RbCdCl3 (Pnma): calculated and measured properties

Formation energy: expt.: -856.3 kJ/mol, or -1.775 eV per atom (formation enthalpy, by solution calorimetry) | calculated: DFT-r2SCAN -1.768 eV/atom; DFT-PBE -1.512 eV/atom; r2SCAN+rVV10 -1.83 eV/atom; HSE06+D3 -1.743 eV/atom
Volume: expt.: 26.90 Å³/atom (diffraction) | calculated: DFT-r2SCAN 27.54 Å³/atom; HSE06+D3 26.3 Å³/atom; DFT-PBE 29.14 Å³/atom; r2SCAN+rVV10 26.57 Å³/atom